Benchmark for Cs2NaAl3F12 (R-3m)

Volume. Calculations give 14.18 Å³/atom with r²SCAN0, 14.15 Å³/atom with r²SCAN+rVV10, 14.43 Å³/atom with r2SCAN and 15.26 Å³/atom with PBE. Experiment gives 14.44 Å³/atom (diffraction) and 14.44 Å³/atom (diffraction).